DFT results

According to hybrid DFT (HSE06), LaInSe2 [Pm] (remark: doubtful) has a theoretical VBM–CBM gap of 0.27 eV.

According to hybrid DFT (HSE06), S2Sc2Se [Immm] (shear strain of +4.5% between the [001] and [100] directions) has a theoretical VBM–CBM gap of 2.19 eV.

At the HSE06+D3(BJ) level, PtSe2Te2V [Cm] (↑↑↓) shows a theoretical VBM–CBM gap of 0.00 eV.

Measurements on CaO (rock-salt, Fm-3m) at ambient pressure find a band gap of 7.09 eV. According to DFT (PBEsol), CaO [Pm-3m] (at 4 GPa) has a theoretical VBM–CBM gap of 2.66 eV.

In the lab, unstrained SrPbO3 (Pnma) shows a band gap of 1.76 eV (optical). According to HISS, SrPbO3 [R-3c] (on the lattice of SrTiO3) has a theoretical VBM–CBM gap of 3.50 eV.

At the DFT (LDA) level, Ca3Ga2O6 [I4/mmm] (+1% [100] uniaxial strain) shows a theoretical VBM–CBM gap of 1.55 eV.

According to SCAN, C2H6Cl5SeTa [Cmc21] has a theoretical VBM–CBM gap of 2.57 eV.

According to r2SCAN+D3(BJ), Mo4ReS6Te4 [R3m] (P = 2 GPa) has a theoretical VBM–CBM gap of 0.00 eV.